Computed values

| formula | space group | system | theory | remark | result | measured |
|---|---|---|---|---|---|---|
| Ni₂SrAs₂ | - | (101) film, around 8 Å in thickness, indices relative to the ordered structure's axes | LDA | - | density of states within about 0.2 eV of the Fermi level 0.596 states/eV per atom | - |
| hexagonal niobium diselenide | No. 194 | - | vdW-DF-cx | - | density of states within about 0.2 eV of the Fermi level 0.921 states/eV per atom | - |
| NiAs-type CuSn (10-10) surface | - | d_slab = 14.3 Å | r2SCAN | doubtful | density of states within about 0.2 eV of the Fermi level 0.357 states/eV per atom | - |
| Mo3CrN4 | P-3m1 | - | r2SCAN | - | density of states within about 0.2 eV of the Fermi level 0.439 states/eV per atom | - |
| ε-Cu3Sn | Pmmn | - | PBE+D3(BJ) | - | density of states within about 0.2 eV of the Fermi level 0.268 states/eV per atom | - |
| orthorhombic NbTa₂Si₆ (001) surface | No. 21 | d_slab = 13.2 Å | r2SCAN | - | density of states within about 0.2 eV of the Fermi level 0.627 states/eV per atom | - |
| monoclinic SnTi₂ZrTe₈ | No. 10 | sheet, 3-layer | PBE+D3(BJ) | - | density of states within about 0.2 eV of the Fermi level 0.456 states/eV per atom | - |
| rhombohedral cobalt aluminide | No. 166 | - | PBE | - | density of states within about 0.2 eV of the Fermi level 0.906 states/eV per atom; mean Fermi velocity 3.345 10⁵ m/s; spin polarisation near the Fermi level -38.56 %; largest spin moment on one atom 0.710 μB | - |
| hexagonal SnTiCu (10-10) surface | No. 186 | d_slab = 15.3 Å | PBE | - | density of states within about 0.2 eV of the Fermi level 0.709 states/eV per atom | - |
| B2 ruthenium aluminide (110) surface | No. 221 | d_slab = 6.3 Å | AM05 | - | density of states within about 0.2 eV of the Fermi level 0.899 states/eV per atom | - |
| tetragonal Ta₄N₅ | No. 87 | - | r2SCAN | - | density of states within about 0.2 eV of the Fermi level 0.162 states/eV per atom | - |
| orthorhombic Sn₄Cu (110) surface | No. 68 | d_slab = 8.5 Å | PBE | doubtful | density of states within about 0.2 eV of the Fermi level 0.431 states/eV per atom | - |
| In5P3Bi2 | I-4m2 | (100) surface, 6.6 Å film | PBEsol | - | density of states within about 0.2 eV of the Fermi level 0.171 states/eV per atom | - |
| orthorhombic ordered Hf₀.₅Ti₀.₅N | No. 59 | - | PBEsol | - | density of states within about 0.2 eV of the Fermi level 0.355 states/eV per atom | - |
| MnP-type palladium monogermanide (001) surface | - | d_slab = 12.7 Å | r2SCAN | - | density of states within about 0.2 eV of the Fermi level 0.418 states/eV per atom | - |
| KMnP | P4/nmm | - | PBE | not the ground state | density of states within about 0.2 eV of the Fermi level 0.735 states/eV per atom; spin polarisation near the Fermi level -43.46 %; largest spin moment on one atom 1.720 μB | ordered moment = 3.96 μB (powder, for Mn, 12 K, neutron diffraction) |
| cubic SnSTe (001) surface | No. 216 | d_slab = 16.9 Å | PBE | - | density of states within about 0.2 eV of the Fermi level 0.282 states/eV per atom | - |
| marcasite chromium diantimonide (001) surface | - | d_slab = 7.8 Å | PBEsol | not the ground state | density of states within about 0.2 eV of the Fermi level 0.669 states/eV per atom; spin polarisation near the Fermi level 31.77 %; largest spin moment on one atom 3.418 μB | - |
| orthorhombic WVSi₄ (010) surface | No. 65 | d_slab = 15.6 Å | vdW-DF-cx | - | density of states within about 0.2 eV of the Fermi level 0.526 states/eV per atom | - |
| fcc copper | - | - | LDA (VWN) | - | density of states within about 0.2 eV of the Fermi level 0.298 states/eV per atom; mean Fermi velocity 10.96 10⁵ m/s | - |
| orthorhombic ordered Zr₀.₅Ti₀.₅Si₂ (110) surface | No. 22 | d_slab = 6.4 Å | WC | - | density of states within about 0.2 eV of the Fermi level 0.537 states/eV per atom | - |
| bcc tantalum | - | - | PBE | - | density of states within about 0.2 eV of the Fermi level 1.307 states/eV per atom; mean Fermi velocity 6.098 10⁵ m/s | - |
| orthorhombic cesium monosilicide (001) surface | No. 63 | d_slab = 11.7 Å | AM05 | - | density of states within about 0.2 eV of the Fermi level 0.311 states/eV per atom | - |
| TaNb2WO8 | Cmm2 | (010) surface, 7.0 Å film | PBE | - | density of states within about 0.2 eV of the Fermi level 0.485 states/eV per atom | - |
| orthorhombic W₂Ti (100) surface | No. 69 | d_slab = 7.8 Å | PBEsol | - | density of states within about 0.2 eV of the Fermi level 0.967 states/eV per atom | - |
| cubic AlGaAu (110) surface | No. 216 | d_slab = 8.6 Å | PBE | - | density of states within about 0.2 eV of the Fermi level 0.430 states/eV per atom | - |
| CoLaSi | - | (100) film, thickness t ≈ 8 Å (ordered-cell indices), Ga substitution at the outermost Si sites | r2SCAN | - | density of states within about 0.2 eV of the Fermi level 0.772 states/eV per atom | - |
| MnP-type platinum silicide | - | - | BLYP | - | density of states within about 0.2 eV of the Fermi level 0.223 states/eV per atom | - |
| titanium nitride | - | (110) film, ~9 Å thick, outermost Ti replaced by Hf | PBE | - | density of states within about 0.2 eV of the Fermi level 0.562 states/eV per atom | - |
| Li2F | P-3m1 | - | RPBE | - | density of states within about 0.2 eV of the Fermi level 0.134 states/eV per atom | - |
| TaGe2 | P6222 | (0001) surface, 9.0 Å film | r2SCAN | - | density of states within about 0.2 eV of the Fermi level 0.784 states/eV per atom | - |
| monoclinic WTaGe₂Si₂ (100) surface | No. 12 | d_slab = 8.2 Å | PBEsol | - | density of states within about 0.2 eV of the Fermi level 0.690 states/eV per atom | - |